Simulation summary

LiYF4 (I41/a) was studied in WC, where its V/N equals 12.0 Å3/atom. Experiment gives it a volume of 11.93 Å³/atom (diffraction). A neutral O vacancy (site 5 of 7) in Mg₂Nb₂O₇ (P1̄, #2) (44-atom cell, chemical potentials of the pure elements) was studied in HSE06, where its energy of formation equals 5.65 eV. A neutral H interstitial defect in Co₃Ni (P6₃/mmc, #194) (24-atom supercell) was studied in vdW-DF-cx, where its mean density of states in a window of roughly ±0.4 eV centred on EF equals 0.862 states/eV per atom, its spin polarization near the Fermi level equals -54.23 %, its total spin magnetic moment of the cell equals 32.62 μ_B and its maximum local spin moment equals 1.630 μ_B. Fe₄PtNi₃(112̄0) surface (R3m, #160) (6.4 Å thick film) was studied in r2SCAN, where its mean density of states in a window of roughly ±0.2 eV centred on EF equals 0.744 states/eV per atom and its spin polarization near the Fermi level equals -61.65 %. Hf₂Sn₂S₅Se₃ (P3m1, #156) was studied in Hartree-Fock, where its calculated max. energy gap near EF equals 7.211 eV and its calculated energy separation between the highest filled and lowest empty states equals 7.211 eV. Se replacing Br in PdBr₂ (P4₂/mnm, #136) (dopant: Se, 12.5%) was studied in rev-vdW-DF2, where its mean density of states in a window of roughly ±0.4 eV centred on EF equals 0.576 states/eV per atom. Within SevenNet-0 (machine-learned potential), Zr₄CoNi₃Ge₄ (I4̄2m, #121) is found to have a modulus of rigidity (Hill average) of 36.08 GPa, a Young's modulus (Voigt–Reuss–Hill average) of 100.0 GPa, a highest Γ-point phonon frequency of the simulation cell of 227.5 cm⁻¹, an energy of mixing ΔE_mix (reference states: ZrCoGe and ZrNiGe, both in space group P4/nmm) of 2.944 meV atom⁻¹, a νH of 0.386 and a longitudinal wave velocity of the polycrystalline aggregate of 5.010 km/s. Within OFR2, Al substituting for Cr in BaCrS3 (P63/mmc) (1 in 6) is found to have a mean density of states in a window of roughly ±0.4 eV centred on EF of 0.520 states/eV per atom, a spin polarization near the Fermi level of 51.08 % and a maximum local spin moment of 2.063 μ_B. A neutral Mg vacancy (9-fold site) in Mg8Pd2Sn3 (Cmmm) (26-atom cell) was studied in r2SCAN, where its mean density of states in a window of roughly ±0.4 eV centred on EF equals 0.336 states/eV per atom. Within PBEsol, a film with its surfaces parallel to the (110) planes of Ba₃Ag₅ (~9 Å thick, outermost Ba replaced by Ca) is found to have a mean density of states in a window of roughly ±0.2 eV centred on EF of 0.491 states/eV per atom. Within PET-MAD-S 1.6 (machine-learned potential), Hg replacing Ga in LaCu₂Ga₃ (P6/mmm, #191) (on 1 of 18 sublattice sites) is found to have a ΔE_sub of 0.65 eV. Within PBEsol, TiFe2Rh (F-43m) is found to have a formation energy from the elements of -0.32 eV per atom. Within vdW-DF-C09, a neutral Al-on-In antisite (site 4 of 4) in In4AlPAs4 (Cm) (30-atom cell, from the pure elements) (remark: doubtful: it includes the strain energy of another functional's geometry) is found to have an energy of formation of -0.65 eV. Within PBEsol, W replacing Mo in D019 MoCo₃ (on 1 of 6 sublattice sites) is found to have a ΔE_sub of -0.11 eV. Ga substituting for Hg in Ba2Hg (I4/mmm) (1 in 9) was studied in N12, where its ΔE_sub equals 0.30 eV. Within vdW-DF, TiBi₄(101) surface (P4/mcc, #124) (8.9 Å thick film) (remark: doubtful: it includes the strain energy of another functional's geometry) is found to have a surface energy per unit area of 0.43 J/m².